{"compound": "NaCl-type scandium monoselenide", "experimental value": "volume 20.09 Å³/atom (diffraction)", "method": "GGA-PBEsol", "cell volume per atom [Å^3/atom]": 20}
{"compound": "InGa7Sb8", "space_group": "R3m", "method": "PET-OMat-S+D3(BJ) (machine-learned potential)", "bulk modulus B [GPa]": 47}
{"compound": "Ta6CN2", "space_group": "P312", "method": "r²SCAN+SOC", "ΔHf [eV atom⁻¹]": -0.9}
{"compound": "BeHg2ZnTe4", "space_group": "Pmm2", "method": "evGW0@r²SCAN", "theoretical bandgap energy [eV]": 1.2}
{"compound": "CaRhNiSi2", "space_group": "I-4m2", "method": "GGA-PBEsol", "ΔHf [eV atom⁻¹]": -0.8}
{"compound": "cadmium carbodiimide (CdCN2)", "space_group": "C2/m", "experimental value": "CdCN2 (R-3m): volume 13.10 Å³/atom (diffraction)", "method": "PET-MAD-S 1.6 (machine-learned potential)", "cell volume per atom [Å^3/atom]": 13}
{"compound": "Hf2TiSiC4", "space_group": "P3m1", "system": "at 8 GPa", "method": "HSE06", "theoretical bandgap energy [eV]": 1.5}
{"compound": "ordered Hg0.5Zn0.5C2N2S2", "space_group": "I-4", "experimental value": "volume 19.51 Å³/atom (293 K, diffraction)", "method": "r²SCAN", "cell volume per atom [Å^3/atom]": 20}